According to DFT (r2SCAN), ordered PbS$_{0.5}$Se$_{0.5}$ in P3m1, trigonal has an average volume per atom of 34 Å³/atom.
According to DFT (r2SCAN), NaBaF$_{3}$ in Pm$\bar{3}$m, cubic has an average volume per atom of 15 Å³/atom.
According to MACE-MPA-0 (machine-learned potential), HCrO$_{2}$ in Pm, monoclinic (remark: doubtful) has an average volume per atom of 9 Å³/atom. When HCrO2 (Pmn21) is measured, the volume is 7.82 Å³/atom (diffraction).
At the bond-order (force field) level, hexagonal CdTe shows an average volume per atom of 34 Å³/atom. Experimentally, CdTe (F-43m) has a volume of 34.01 Å³/atom (diffraction).
At the MACE-MPA-0 (machine-learned potential) level, EuSnN2 in P3m1 (-1% biaxial strain in the (10-10) plane) shows an average volume per atom of 18 Å³/atom.
According to PET-OMAD-S (machine-learned potential), CdBi2 in P6/mmm has an average volume per atom of 29 Å³/atom.
At the DFT (LDA) level, Ba$_{2}$NiVO$_{6}$ in P4/mmm, tetragonal (remark: doubtful) shows an average volume per atom of 12 Å³/atom.
At the PET-OMat-S (machine-learned potential) level, CoCuRh4O8 in F-43m (-1.5% uniaxial strain along [001]) shows an average volume per atom of 11 Å³/atom.
At the DFT (r2SCAN) level, TlGaTe$_{2}$ in I4/mcm, tetragonal shows an average volume per atom of 32 Å³/atom. As measured, it has a volume of 30.48 Å³/atom (diffraction).
According to DFT (PBEsol), 8H-SiC has an average volume per atom of 10 Å³/atom. Experiment gives SiC (P63mc) a volume of 10.34 Å³/atom (8-layer polytype, diffraction).
According to DFT (r2SCAN), ordered Hf$_{0.5}$Zr$_{0.5}$O$_{2}$ in Pc, monoclinic ((010) plane strained biaxially by +0.5%) has an average volume per atom of 12 Å³/atom.
At the DFT (PBE) level, RuCo5Ni in Cm (+1.2% uniaxial strain along [010]) shows an average volume per atom of 11 Å³/atom.
At the MACE-MPA-0 (machine-learned potential) level, Ba$_{2}$ZnGeO$_{5}$ in Pmm2, orthorhombic shows an average volume per atom of 16 Å³/atom.
According to DFT (PBEsol), Mn$_{3}$Fe$_{3}$Ni$_{4}$ in P4/mmm, tetragonal (+1.2% [110] uniaxial strain) (remark: doubtful) has an average volume per atom of 11 Å³/atom.
At the DFT (PBEsol) level, SrZn$_{2}$N$_{2}$ in P2/m, monoclinic (-1.6% [100] uniaxial strain) shows an average volume per atom of 14 Å³/atom.
At the MACE-MPA-0 (machine-learned potential) level, ordered Cd$_{0.5}$Zn$_{0.5}$Te in P3m1, trigonal shows an average volume per atom of 33 Å³/atom.